{"compound": "intermetallic Zr2Ni2Sn", "space_group": "P4/mbm", "system": "compare: mixture", "method": "DFT-LDA", "volume in LDA [Å³ per atom]": 16.25, "formation energy in LDA [eV per atom]": -0.637, "experiment": "volume = 17.05 Å³/atom (diffraction)"}
{"compound": "NiMn11P23N", "space_group": "P1", "method": "DFT (r2SCAN)", "largest atomic moment [μB]": 2.68, "magnetisation [T]": 0.00, "size of the spin polarisation at Fermi level [%]": 0.00, "lead of parallel spins over the best other order [meV per magnetic atom]": -48.5}
{"compound": "MoB2O6", "space_group": "Pmn2_1", "method": "r2SCAN+U+rVV10", "bulk modulus [GPa]": 30}
{"compound": "Nb2B3", "space_group": "Cmcm", "system": "(101) surface", "method": "DFT (r2SCAN)", "work function [eV]": 4.22}